First-principles data

the NbPd$_{4}$(1 0 0) surface [I4/m] (12.5 Å thick layer) was studied in HSE06 hybrid DFT, where its calculated band gap equals 0.00 eV. Within PBEsol+D3, the Au$_{In}$ defect in beta-InSe [P6$_{3}$/mmc] (site fraction 1/16) (remark: doubtful: it includes the strain energy of another functional's geometry) is found to have a substitution energy of 1.83 eV. Ti4InGa [C2/m] was studied in SevenNet-0 (machine-learned potential) (remark: doubtful: it relaxed to a cell whose proportions differ from the given one's by over 8%), where its energy of formation equals -0.28 eV per atom. Within HSE06 hybrid DFT, Na substituting for Ba in Ruddlesden-Popper Ba2SnO4 [I4/mmm] (1 in 10) (remark: doubtful: it includes the strain energy of another functional's geometry) is found to have a substitution energy of 5.46 eV. The neutral V$_{Pt}$ defect in CaYPt$_{2}$ [P4/mmm] (simulation box of 32 atoms) was studied in HSE06 hybrid DFT, where its density of states within about 0.4 eV of the Fermi level equals 0.385 states/eV per atom. Within r2SCAN+rVV10, the (001) surface of Ca2CdSb2 [Pnma] (8.7 Å film) is found to have an ionization potential of 3.39 eV. the HfPo(11$\bar{2}$0) surface [P6$_{3}$/mmc] (9.3 Å thick layer) was studied in r2SCAN meta-GGA, where its work function equals 3.65 eV. A substitutional gold impurity at the tellurium site in beta-tellurium(VI) oxide (Au doping level: 25%) was studied in MS-B86bl, where its net spin moment of the cell equals 1 μB and its largest spin moment on one atom equals 0.119 μB. Within LC-ωPBE, the Zr$_{Ti}$ defect in orthorhombic perovskite BaTiO$_{3}$ (x_Zr = 25%) (remark: doubtful: the cells may differ in a second way, such as a distortion that only some of them made, so their differences needn't come from the stated change) is found to have a calculated widest gap near the Fermi level of 9.692 eV and a calculated gap between filled and empty levels of 9.692 eV. As measured, undoped BaTiO3 (perovskite, P4mm) has a band gap of 3.22 eV. The P$_{Te}$ defect (site 6 of 7) in Zr$_{3}$TiSeTe$_{7}$ [P3m1] (site fraction 1/21) was studied in r2SCAN+D3(BJ), where its lattice constant a equals 3.894 Å, its lattice constant c equals 26.16 Å, its mean distance from the doped site to its 3 nearest neighbours equals 2.535 Å and its change in volume per atom equals -1.508 %. Within r2SCAN+D3(BJ), CuAgCl$_{8}$ [C2] (remark: doubtful: the cell and its end members may not have kept one structure) is found to have an energy of mixing from AgCl4 and CuCl4 in the C2/m structure of 24.63 meV/atom. The neutral V$_{Y}$ defect in Y$_{2}$MnIr$_{4}$Si$_{3}$ [P$\bar{4}$m2] (simulation box of 30 atoms) was studied in PBEsol+DMFT (remark: not the ground state), where its largest lasting moment of a d shell in the paramagnet equals 3.421 μB and its largest instantaneous moment of a d shell equals 3.621 μB. Within HSEsol, the Mo$_{4}$Cr$_{5}$(1 1 0) surface [I4/mmm] (18.9 Å thick layer) is found to have a density of states within about 0.2 eV of the Fermi level of 0.525 states/eV per atom. The neutral V$_{Rb}$ defect in Rb$_{2}$TeO$_{2}$F$_{4}$ [I4/m] (36-atom simulation cell, with respect to the elemental phases) was studied in SevenNet-0 (machine-learned potential), where its defect formation energy equals 4.22 eV. Within r2SCAN meta-GGA, the (110) surface of Ca2Ti3O8 [C2/m] (5.2 Å film) is found to have an electron affinity of 3.57 eV. Within rVV10, a freestanding sheet of TiTe [P4/nmm] (4-layer-thick film) is found to have a density of states within about 0.2 eV of the Fermi level of 0.896 states/eV per atom. Within r2SCAN meta-GGA, the Ga$_{B}$ defect in PtB [R$\bar{3}$m] (site fraction 1/14) is found to have a substitution energy of 0.57 eV. Within GAM, the neutral V$_{Cl}$ defect in Rb$_{2}$GeCl$_{4}$Br$_{2}$ [I4/mmm] (36-atom simulation cell, with respect to the elemental phases) (remark: doubtful: it includes the strain energy of another functional's geometry) is found to have a defect formation energy of 1.31 eV. the MgZn$_{2}$Te$_{3}$(1 0 0) surface [I$\bar{4}$m2] (8.7 Å thick layer) was studied in HSE06 hybrid DFT, where its calculated smallest direct gap equals 2.808 eV. Within HSE06 hybrid DFT, the Bi$_{Ta}$ defect in TiTaSn$_{4}$ [I4/mcm] (site fraction 1/4) is found to have a substitution energy of 1.64 eV. Within DFT-LDA, Ga3AlPN2As [Pm] is found to have an energy of formation of -0.47 eV per atom. Within r2SCAN meta-GGA, Ti$_{2}$Ni$_{2}$Sn [P4$_{2}$/mnm] is found to have a density of states within about 0.4 eV of the Fermi level of 0.534 states/eV per atom. Zr$_{4}$CoAg [P4/mmm] was studied in DFT (PBEsol), where its transverse speed of sound in a polycrystal equals 2.437 km/s and its elastic Debye temperature equals 304.6 K. The (110) surface of InGaAsSb [P2221] (4.3 Å film) was studied in r2SCAN meta-GGA, where its surface energy equals 0.40 J/m². Within MACE-MPA-0 (machine-learned potential), Ir$_{3}$RhIn$_{4}$ [I4/mmm] (remark: doubtful: the cell is unstable against strain in DFT) is found to have a shear modulus (Hill average) of 40.49 GPa, a Young's modulus (Hill average) of 112.5 GPa, an elastic constant C11 of 255.0 GPa, an elastic constant C12 of 90.08 GPa, an elastic constant C13 of 160.5 GPa and an elastic constant C33 of 185.9 GPa. Within MACE-MPA-0+D3(BJ) (machine-learned potential), TeO$_{2}$ [Pmc2$_{1}$] (remark: doubtful: it relaxed to a cell whose proportions differ from the given one's by over 8%) is found to have a volume of 15.4 Å³ per atom. When TeO2 (P41212) is measured, the volume is 14.66 Å³/atom (diffraction). Within PET-MAD-S 1.6 (machine-learned potential), CaMg$_{2}$Rh [Pnma] is found to have a volume of 21.7 Å³ per atom. The neutral F$_{i}$ defect in NaGaGeO$_{4}$ [I$\bar{4}$] (simulation box of 35 atoms) was studied in r2SCAN meta-GGA, where its net spin moment of the cell equals 1 μB and its largest spin moment on one atom equals 0.629 μB. Sc$_{2}$Te [I4/mmm] was studied in HISS, where its density of states within about 0.4 eV of the Fermi level equals 0.687 states/eV per atom. the Ca$_{3}$Cu$_{2}$O$_{5}$(0 1 0) surface [Immm] (5.7 Å thick layer) was studied in WC, where its electron affinity equals 3.49 eV. Within r2SCAN meta-GGA, Au$_{3}$Sn$_{2}$Sb [C2/c] is found to have a shortest distance between two atoms of 2.751 Å. Within r2SCAN+SOC, Sr4Pd8BiSb3 [Fmm2] (remark: doubtful: it includes the strain energy of another functional's geometry) is found to have an energy of formation of -0.76 eV per atom.